| crystal | symmetry | system | theory | remark | theoretical band gap [eV] | expt. |
|---|---|---|---|---|---|---|
| RbCsZnO2 | I4mm | - | r²SCAN | - | 2.44 | - |
| ordered AlAs0.8Sb0.2 | R3m | - | GW (G0W0 from PBE) | - | 1.27 | - |
| Sc2AlP | Cmcm | - | mBEEF | - | 0.00 | - |
| MgHfN2 | R-3m | - | r²SCAN | - | 1.64 | - |
| MoRh | P21/m | - | optB86b-vdW | - | 0.00 | MoRh (phase not stated): band gap 0 eV (a metal, no gap) |
| ordered ZrSe1.5Te0.5 | P3m1 | using the Pt2Se3Te cell parameters | HSEsol | - | 0.00 | - |
| Sr2TlTaO6 | Fm-3m | - | AM05 | - | 2.86 | - |
| cinnabar (HgS) | - | - | TM | - | 1.54 | band gap 2.0 eV |
| Zr2CO | Pmma | - | HISS+SOC | - | 0.00 | - |
| NiPSe3 | C2/m | - | LDA | not the ground state | 0.00 | optical gap 1.2 eV |
| rutile SnO2 | P42/mnm | +3% biaxial strain in the (100) plane, other dimensions held | M08-SO | - | 5.34 | unstrained SnO2 (rutile, P42/mnm): band gap 3.5 eV |
| Cd4SnS5 | I4/mmm | on the lattice of Pb4SnS5 | HSE06 | - | 0.00 | - |
| ZrIr2Zn | P4/mmm | biaxial ε_∥ = +0.75%, (110) plane | r²SCAN+SOC | - | 0.00 | - |
| SnGeSi4 | I-4m2 | -2.25% biaxial strain in the (001) plane | MS2 | - | 0.44 | - |
| K2ZrBr5I | I4mm | - | DD-RSH-CAM | - | 4.99 | - |
| Cs2NaLiSe2 | P-4m2 | - | DD-PBE0+SOC | - | 3.77 | - |
| Li2InYSe4 | P2/m | - | r²SCAN | - | 1.03 | - |
| MgCd2O3 | P-3m1 | biaxial ε_∥ = -1.5%, (0001) plane | N12 | - | 0.87 | - |
| Mo2PtNi | I4/mmm | - | PBEsol | - | 0.00 | - |
| Rh2AlSi2 | P-3m1 | - | HISS | - | 0.00 | - |
| rhombohedral Al4C3 | - | biaxial ε_∥ = +2%, (10-10) plane | LAK | - | 1.66 | unstrained Al4C3 (R-3m): band gap 2.0 eV (approximate value) |
| BaHgBiH | P4/nmm | - | HSE06 | - | 0.00 | - |
| LaSeS | Cm | - | LDA | - | 1.29 | - |
| BaLaGa2Ge2 | P-3m1 | - | HSE06 | - | 0.00 | - |
| ordered TaSi0.5Ge0.5 | Cmmm | - | PBEsol | - | 0.00 | - |
| Rb2CsNbO4 | I-42m | - | RS-DDH | - | 6.67 | - |
| CuAgB2S4 | I-4 | - | HSE06 | - | 3.01 | - |
| Na2AlInH8 | Amm2 | - | HSE06 | - | 5.54 | - |
| TaNb2Pt3 | P4/mmm | - | r²SCAN | - | 0.00 | - |
| Ga4PAsSb2 | Pmm2 | uniaxial strain ε = +0.75% along [010] | PBEsol | - | 0.00 | - |
| Al6PAs2Sb3 | P3m1 | biaxial ε_∥ = -1.5%, (0001) plane | HSE06 | - | 1.07 | - |
| CaInLiS3 | C2/m | - | GAM | - | 1.80 | - |